Calculated properties

HSE06 gives Ge1 P2 S6 (R3) a theoretical smallest direct gap of 1.97 eV. HSE06 gives Cs2 Na1 Ta1 Te4 (P-1) a theoretical energy band gap of 2.2 eV. r2SCAN+rVV10 gives wurtzite-derived zinc antimony nitride a formation energy of 0.0 eV/atom. r²SCAN gives B4 Bi1 Hf3 (P-6m2) a formation energy of -0.7 eV/atom. r²SCAN gives SrSiP2 (I-42d) a formation energy of -0.8 eV/atom. r²SCAN predicts that La2Y5Hf6N15 (C2/m) has a formation energy of -1.9 eV/atom. r²SCAN predicts that B2 Ga1 Mo1 W1 (Pmmn) has a cell volume per atom of 11 Å3/atom. HSE06 predicts that Mg1 O13 Te6 (R-3) has a theoretical energy band gap of 4.3 eV. HSE06 predicts that δ′-strontium metasilicate has a theoretical energy band gap of 6.5 eV. RPBE gives Co2 Hf1 Mo1 Si2 (Pmn21) (remark: −1.73 eV on another face) an Ead of N using RPBE of -1.10 eV. r²SCAN gives lithium zirconate (Li2ZrO3) (Fddd) a theoretical energy band gap of 4.8 eV. Measurements on Li2ZrO3 (C2/c) find a smallest direct gap of 5.5 eV (powder, UV-vis diffuse reflectance). r²SCAN gives a (101) slab of Al2 Ge2 Tm1 (P4/nmm) a work function φ of 4.6 eV. r2SCAN+rVV10 predicts that YI2 (P-3m1) has a magnetic moment per atom of 0.0 μB/atom. r2SCAN+U predicts that calcium ferrate(VI) (CaFeO4) (I41/a) has a cell volume per atom of 12 Å3/atom. r²SCAN predicts that a (100) slab of Cu2 Ga1 Sr2 (Immm) has a work function φ of 2.1 eV. r2SCAN, from the Fermi surface predicts that FeAl (P4/mmm) has a direction-averaged plasma frequency of 4.71 eV.